According to PBE+U, CrGe9O20 in C2/m has a max. atomic spin moment ms of 2.170 μB.
At the HSEsol level, Na₂Mn₂AsSb in P4mm, No. 99 (-2.25% biaxial strain in the (001) plane) shows a max. atomic spin moment ms of 4.082 μB.
As measured, Ni2SiO4 (Pnma) has an ordered moment of 2.08 μB (for Ni, the larger of two sites' moments, at 2 K, by neutron diffraction, on a powder). At the mBJ level, Ni₂SiO₄ spinel (spins ferromagnetic) shows a max. atomic spin moment ms of 1.786 μB.
According to PBEsol, TaFe₂Al in Fm3̄m, No. 225 (on the lattice of CrFe2Al) has a max. atomic spin moment ms of 0.000 μB.
At the PBE level, BaMn₆Ni₃P₅ in P6₃/mmc, No. 194 shows a max. atomic spin moment ms of 0.910 μB.
Experimentally, unstrained CdCr2S4 (normal cubic spinel, Fd-3m) has an ordered moment of 3 μB (single crystal, for Cr, 2 K, SQUID magnetometry). At the HSE06 level, spinel CdCr₂S₄ (+1% biaxial strain in the (001) plane, other dimensions held) shows a max. atomic spin moment ms of 2.895 μB.
According to LDA, CsCrP₂Se₇ in C2, No. 5 has a max. atomic spin moment ms of 2.647 μB.
According to PBE, ReMn3Ru2Si3 in Amm2 has a max. atomic spin moment ms of 3.250 μB.
As measured, CrTe (NiAs type, P63/mmc) has an ordered moment of 2.45 μB (for Cr). At the HSEsol level, CrTe in Fm3̄m, No. 225 shows a max. atomic spin moment ms of 3.918 μB.
According to LDA, LaTiAl2O6 in I-42m has a max. atomic spin moment ms of 1.021 μB.
According to PBE, BiMn₂SbO₆ in R3, No. 146 has a max. atomic spin moment ms of 3.757 μB.
At the r2SCAN level, TlCrO2F2 in P21/m shows a max. atomic spin moment ms of 1.200 μB.